Simulation summary

tetragonal Hf2Ir2Zn [P4/mbm] by DFT (LDA) -> mean density of states in a window of roughly ±0.2 eV centred on E_F 0.671 states/eV per atom
orthorhombic FeCu2Pt2Pd4 [Imm2] by DFT-PBEsol -> mean atomic volume 13.8 Å3/atom
triclinic Cd2Sn2HgTe5 [P1] by PET-OMAD-S (machine-learned potential) -> mean atomic volume 28.3 Å3/atom
tetragonal ordered Nb0.75Ta0.25Mo [P4/mmm] by DFT-HSE06 -> formation energy per atom -0.15 eV/atom
tetragonal Ce2Ir3PdSi4 [P-4m2], at 10 GPa by DFT-PBEsol (remark: doubtful) -> net spin moment 0.00 Bohr magnetons per atom
cubic mercurous iodide (HgI) [Pm-3m], at 0.5 GPa by DFT (LDA) (remark: doubtful: it includes the strain energy of another functional's geometry) -> enthalpy with the I4/mmm phase taken as zero 231.8 meV per atom
triclinic C24H12Cl4N4O2S8 [P-1], at 1.5 GPa by DFT-r2SCAN -> mean density of states in a window of roughly ±0.4 eV centred on E_F 0.072 states/eV per atom
monoclinic CsAlSe2 [C2/c] by AM05 -> mean atomic volume 35.4 Å3/atom
orthorhombic YCo [Cmcm], -3% uniaxial strain along [100] by DFT (LDA) -> calculated band gap 0.00 eV
triclinic Pt2NiPdS8 [P-1] by DFT-r2SCAN (remark: doubtful: it includes the strain energy of another functional's geometry) -> formation energy per atom -0.37 eV/atom
HfZr2N [Immm] by DFT-r2SCAN -> longest Zr–neighbour distance in the first coordination sphere 2.271 Å
Na9NTe3 [Pm-3m] by DFT-PBEsol -> Poisson's ratio (Hill) 0.255, isotropic aggregate V_P 3.802 km s⁻¹, polycrystalline shear wave velocity 2.182 km s⁻¹, θ_D from the mean sound velocity 245.4 K
tetragonal LaFeSi [P4/nmm], -1.5% biaxial strain in the (100) plane by MN15-L -> mean density of states in a window of roughly ±0.2 eV centred on E_F 0.889 states/eV per atom
monoclinic IrNi3Ge2Si2 [Pm], +1.2% uniaxial strain along [001] by DFT-r2SCAN -> longest Ni–neighbour distance in the first coordination sphere 2.876 Å, avg. transverse strain ε_T -0.373 %
tetragonal CaNiCl4 [I4/mcm] by MACE-MPA-0 (machine-learned potential) -> mean atomic volume 23.4 Å3/atom
cubic ordered Sn0.5Ge2.5N4 [F-43m], on the lattice of SnSi5N8 by DFT-r2SCAN -> elastic stiffness coefficient c44 249.3 GPa, Poisson's ratio (Hill) 0.322, isotropic aggregate V_P 9.224 km s⁻¹, polycrystalline shear wave velocity 4.731 km s⁻¹, θ_D from the mean sound velocity 757.1 K
trigonal SrPbCu2As2 [P-3m1] by rMS-RPBEl -> mean atomic volume 22.1 Å3/atom
orthorhombic IrPt2CoAl4 [Cmmm] by PBEsol+DMFT -> long-time d-shell moment in the paramagnet (maximum over sites) 0.239 μ_B, maximum equal-time d-shell moment 1.370 μ_B, mass enhancement m*/m 1.260
C8H18As2O4 [C2/m] by TASK -> calculated band gap 5.49 eV
tetragonal calcium orthostannate (Ca2SnO4) [I4/mmm] by DFT-HSE06 -> mean atomic volume 13.7 Å3/atom; vs expt.: Ca2SnO4 (Pbam): volume = 13.02 Å³/atom (diffraction)
tetragonal CoCu3Al [I4mm] by DFT-PBEsol (remark: doubtful: the cell is unstable against strain in DFT) -> elastic stiffness coefficient c11 152.6 GPa, elastic stiffness coefficient c12 182.3 GPa, elastic stiffness coefficient c13 142.5 GPa, elastic stiffness coefficient c33 192.0 GPa, elastic stiffness coefficient c44 119.4 GPa
orthorhombic zinc silicon phosphide (ZnSiP2) [Pna21], -1.5% uniaxial strain along [100] by DFT-PBEsol -> calculated smallest direct gap 1.137 eV; vs expt.: unstrained ZnSiP2 (I-42d): smallest direct gap = 3.03 eV (80 K, thermoreflection)
InAl3N2As2 [Cm] by MACE-MPA-0 (machine-learned potential) (remark: doubtful: it relaxed to a cell whose proportions differ from the given one's by over 8%) -> Hill-averaged shear modulus G_H 30.56 GPa, aggregate Young's modulus Y (VRH) 83.12 GPa, Poisson's ratio (Hill) 0.360, hardness (Vickers, empirical estimate) 4.615 GPa, isotropic aggregate V_P 5.552 km s⁻¹, polycrystalline shear wave velocity 2.597 km s⁻¹
trigonal K3BiAs6Se12 [P-3], +1% uniaxial strain along [1-100] by DFT-r2SCAN -> energy relative to the unstrained structure 0.269 meV per atom, σ (uniaxial, tension positive) 0.332 GPa, hole effective mass (harmonic mean over directions) 1.345 mₑ
monoclinic Ba2Bi2O5 [P21/c], +1.5% uniaxial strain along [010] by DFT-PBEsol -> hole effective mass (harmonic mean over directions) 1.359 mₑ, energy relative to the unstrained structure 0.961 meV per atom, σ (uniaxial, tension positive) 1.102 GPa
NaGaO2 [R-3m], on the lattice of AgGaO2 by optB88-vdW -> conduction-band effective mass 0.24 mₑ
trigonal Pb3Ge3S2Se4 [P-3m1] by PET-OMat-S (machine-learned potential) -> bulk elastic modulus 51 GPa
orthorhombic MoCo5 [Cmmm], +1.5% biaxial strain in the (100) plane by DFT-PBEsol -> mean density of states in a window of roughly ±0.2 eV centred on E_F 1.319 states/eV per atom, spin polarisation of the electronic states near the Fermi level -25.66 %, largest atomic spin magnetic moment 1.125 μ_B, energy relative to the unstrained structure 4.557 meV per atom, mean biaxial stress (tension positive) 4.466 GPa
hexagonal PuIr3B2 [P6/mmm], +0.8% biaxial strain in the (0001) plane by HSE12s -> mean density of states in a window of roughly ±0.2 eV centred on E_F 0.278 states/eV per atom, spin polarisation of the electronic states near the Fermi level 36.74 %, largest atomic spin magnetic moment 5.055 μ_B, energy relative to the unstrained structure 2.988 meV per atom, mean biaxial stress (tension positive) 4.379 GPa
orthorhombic strontium arsenide (Sr3As2) [Immm] by PET-OMat-S (machine-learned potential) (remark: without LO-TO splitting) -> highest Γ-point phonon frequency 152 cm^-1
hexagonal gallium(III) selenide (Ga2Se3) [P61] by DFT-HSE06 -> mean atomic volume 25.5 Å3/atom; vs expt.: Ga2Se3 (Cc): volume = 24.56 Å³/atom (diffraction)
monoclinic EuAuAg [C2/m] by SevenNet-l3i5 (machine-learned potential) -> Hill-averaged shear modulus G_H 14.35 GPa, aggregate Young's modulus Y (VRH) 39.62 GPa, Poisson's ratio (Hill) 0.381, isotropic aggregate V_P 2.694 km s⁻¹, polycrystalline shear wave velocity 1.182 km s⁻¹, θ_D from the mean sound velocity 136.6 K